rhombohedral Ni2SSe2 in R-3m by DFT (LDA) → mean atomic volume 15 Å3/atom
triclinic Zr10NbW in P-1 by DFT-PBEsol → mean atomic volume 21 Å3/atom
tetragonal V4AlSn in I422 by DFT (LDA) → mean atomic volume 15 Å3/atom
carbon dioxide phase III, under 6 GPa by r2SCAN+rVV10 → mean atomic volume 11 Å3/atom; vs measured: CO2 (Pa-3) at ambient pressure: volume 14.82 Å³/atom (150 K, diffraction)